[PBEsol] tetragonal AgIn4Ni (I422): electronic DOS in a window of about ±0.2 eV centered on the Fermi energy = 0.458 states/eV per atom
[r2SCAN] tetragonal AgAlCu (I4mm), (100)-oriented surface, 4.7 Å film (remark: doubtful): electronic DOS in a window of about ±0.2 eV centered on the Fermi energy = 0.326 states/eV per atom
[LDA] rock-salt CHf, (001)-oriented surface, 16.3 Å film: electronic DOS in a window of about ±0.2 eV centered on the Fermi energy = 0.133 states/eV per atom
[PBE] monoclinic Hf2S5SeTa (Cm), two-dimensional (2D) nanosheet, 2 layers: electronic DOS in a window of about ±0.2 eV centered on the Fermi energy = 0.297 states/eV per atom
[RPBE] orthorhombic Au3Bi (Pmmn), (100)-oriented surface, 4.6 Å film (remark: doubtful): electronic DOS in a window of about ±0.2 eV centered on the Fermi energy = 0.320 states/eV per atom
[LDA] orthorhombic Si4TiZr (F222), (110)-oriented surface, 6.4 Å film: electronic DOS in a window of about ±0.2 eV centered on the Fermi energy = 0.543 states/eV per atom
[PBEsol] orthorhombic MoP2 (Cmc21), (010)-oriented surface, 22.3 Å film: electronic DOS in a window of about ±0.2 eV centered on the Fermi energy = 0.220 states/eV per atom
[PBE] alpha-Ti (P63/mmc), (0001)-oriented surface, 4.6 Å film: electronic DOS in a window of about ±0.2 eV centered on the Fermi energy = 2.068 states/eV per atom
[PBE+D3(BJ)] monoclinic Hf3Se8V (C2/m), two-dimensional (2D) nanosheet, 2 layers (remark: doubtful): electronic DOS in a window of about ±0.2 eV centered on the Fermi energy = 0.487 states/eV per atom
[PBE] ZrCuSiAs (P4/nmm), (100) surface, 5.5 Å film: electronic DOS in a window of about ±0.2 eV centered on the Fermi energy = 0.597 states/eV per atom
[WC] tetragonal GeSbZr (P4/nmm): electronic DOS in a window of about ±0.2 eV centered on the Fermi energy = 0.347 states/eV per atom
[r2SCAN] WMoIn2As2 (C2/m): electronic DOS in a window of about ±0.2 eV centered on the Fermi energy = 0.633 states/eV per atom
[PBE] IrCuAl2, (110) film, about 8 Å thick, with Ta for the outermost Al: electronic DOS in a window of about ±0.2 eV centered on the Fermi energy = 0.629 states/eV per atom
[WC] TaP (P-6m2), (11-20) surface, 8.2 Å film (remark: doubtful): electronic DOS in a window of about ±0.2 eV centered on the Fermi energy = 0.465 states/eV per atom
[PBEsol] fcc Co: electronic DOS in a window of about ±0.2 eV centered on the Fermi energy = 1.113 states/eV per atom, ⟨vF⟩ = 3.843 10⁵ m/s, spin polarisation near the Fermi level = -74.00 %, largest on-site spin moment = 1.734 μB; vs lab value: Co (cubic close-packed (fcc), nanocrystalline, Fm-3m): ordered moment 1.8 μB (film, 21.6 nm, for Co, 300 K, SQUID magnetometry)
[PBEsol] HfZrN2 (P-6m2), (11-20) surface, 7.9 Å film: electronic DOS in a window of about ±0.2 eV centered on the Fermi energy = 0.544 states/eV per atom